First-principles data

compound, symmetry, experiment, theory, formation energy [eV per atom]
TlAg16Ga7B8O32, I-4, -, r²SCANh, -1.40
NaTiSi2O6 pyroxene, C2/c, -, r2SCAN meta-GGA, -2.96
Au6AlSe2, C2, -, r2SCAN meta-GGA, -0.14
Ti2IrIn, P4/nmm, -, DFT (PBEsol), -0.49
Cd7Zn2(OH)Se2S6Cl, P2_1/m, -, HSE06+D3, -0.84
Ba8Cr7ThF48, R-3, -, HSE06 hybrid DFT, -3.34
Mg7Zn5O12, P4/mmm, -, r2SCAN meta-GGA, -2.38
Cs2KYH6, P4/mmm, -, r2SCAN meta-GGA, -0.33
Ag2HgSnTe4, I-4, -, r²SCAN+rVV10, -0.14
KBiIrO6, Imm2, -, r2SCAN meta-GGA, -0.96
beta-Si3N4, -, "formation enthalpy -828 kJ/mol (powder, 298.15 K, fluorine combustion calorimetry)", r2SCAN meta-GGA, -1.28
TlAg3Al4O12, Im-3, -, r2SCAN meta-GGA, -1.76